crystal & symmetry & case & method & remark & result & lab value \\
\hline
AlB3N2P2 & P3m1 & - & PBE+D3(BJ) & - & formation energy per atom -0.3 eV atom⁻¹ & - \\
MoWS$_3$Se & #156 & +2.4% (0001) biaxial strain & GFN1-xTB (tight binding) & doubtful: it relaxed to a cell whose proportions differ from the given one's by over 8% & effective mass of electrons 0.88 m_e & - \\
TiVTa$_2$Si$_4$ & #25 & - & PET-OMAD-S (machine-learned potential) & - & formation energy per atom -0.4 eV atom⁻¹ & - \\
Al$_2$AgCo & #123 & -1.2% (001) biaxial strain & r2SCAN & - & density of states within about 0.2 eV of the Fermi energy 0.240 states/eV per atom; average band velocity magnitude at E$_F$ 8.716 10⁵ m/s; spin polarisation of the electronic states near the Fermi level 27.23 %; largest atomic spin magnetic moment 0.699 μB & - \\
BaSnO2 & R3m & - & PBE & - & computed direct band gap 2.385 eV & - \\
ZnIn2Te4 & I-4 & - & PBEsol & without LO-TO splitting & highest-frequency Γ mode without LO–TO splitting 182 cm^-1 & highest zone-centre phonon 171 cm⁻¹ (far-infrared reflectivity) \\
Fe3Co2 & Fmmm & +2.25% biaxial strain in the (001) plane, other dimensions held & PBEsol & - & density of states within about 0.2 eV of the Fermi energy 1.088 states/eV per atom; spin polarisation of the electronic states near the Fermi level -50.54 %; largest atomic spin magnetic moment 2.501 μB; E(ε) − E(0) 13.57 meV atom⁻¹; mean biaxial stress (tension positive) 9.057 GPa & - \\
V$_2$Mo$_2$Se$_3$Te$_5$ & - & two-dimensional crystal & PBE+D3(BJ) & - & cell length a 3.307 angstrom; cell length b 6.172 angstrom; mean nearest-neighbour distance 2.622 angstrom; thickness excluding van der Waals radii 10.37 angstrom & - \\
Ru$_2$Ta$_2$CN$_3$ & #12 & - & r2SCAN & - & density of states within about 0.2 eV of the Fermi energy 0.407 states/eV per atom & - \\
β-manganese pyrovanadate & #12 & +2% (100) biaxial strain & PBE+U & - & largest atomic spin magnetic moment 4.643 μB; E(ε) − E(0) 3.267 meV atom⁻¹; mean biaxial stress (tension positive) 1.992 GPa & unstrained Mn2V2O7 (alpha, triclinic, P-1): ordered moment 5.19 μB (single crystal, for Mn, 4 K, single-crystal neutron diffraction refinement) \\
VZrHfN$_3$ & #156 & - & LDA & doubtful & density of states within about 0.4 eV of the Fermi energy 0.570 states/eV per atom & - \\
BiCu$_2$S$_3$ & #14 & uniaxial strain ∥ [100]: -0.75% & PBEsol & - & cell length a 6.762 angstrom; cell length b 6.601 angstrom; unit-cell edge length c 12.84 angstrom; mass density 5.721 g/cc; mean nearest-neighbour distance 2.263 angstrom; minimum first-shell coordination distance d$_{min}$ of S 2.124 angstrom & - \\